DFT results

compound  space group  system  method  remark  result  measured
CuCoNi2Al4  Pmmm  +1% uniaxial strain along [010]  PBE  -  near-Fermi-level density of states (DOS, window half-width ≈ 0.2 eV) 0.463 states/eV per atom  -
Cr3GaN  #221  at the lattice parameters of Co3GaN  PBEsol  -  near-Fermi-level density of states (DOS, window half-width ≈ 0.2 eV) 0.909 states/eV per atom; maximum spin magnetic moment on a single atom 0.000 Bohr magnetons  -
SnVS4  -  sheet  r²SCAN+rVV10  -  near-Fermi-level density of states (DOS, window half-width ≈ 0.2 eV) 0.310 states/eV per atom; spin polarization near the Fermi level 84.60 %; maximum spin magnetic moment on a single atom 1.115 Bohr magnetons  -
PdIrSi  P-62m  -  r2SCAN  -  near-Fermi-level density of states (DOS, window half-width ≈ 0.2 eV) 0.579 states/eV per atom  -
VAu4  #87  -  PBE  not the ground state  near-Fermi-level density of states (DOS, window half-width ≈ 0.2 eV) 0.893 states/eV per atom; spin polarization near the Fermi level 65.78 %; maximum spin magnetic moment on a single atom 1.878 Bohr magnetons; polarization-averaged intraband plasma energy 3.584 eV; ħω_p,ab 3.550 eV; ω_p ∥ c 3.651 eV  ordered moment 1 μB (for V, pulsed-field magnetization)
PtVGeSi  #6  (001) biaxial strain, ε = +1.5%  LDA  -  near-Fermi-level density of states (DOS, window half-width ≈ 0.2 eV) 0.653 states/eV per atom  -
TaWCo6  #123  -3.6% equibiaxial strain in (001), other strain components zero  PBE  -  near-Fermi-level density of states (DOS, window half-width ≈ 0.2 eV) 0.835 states/eV per atom  -
EuPd2Ge2  #129  -  PW91  doubtful  near-Fermi-level density of states (DOS, window half-width ≈ 0.2 eV) 0.964 states/eV per atom; spin polarization near the Fermi level 49.01 %  -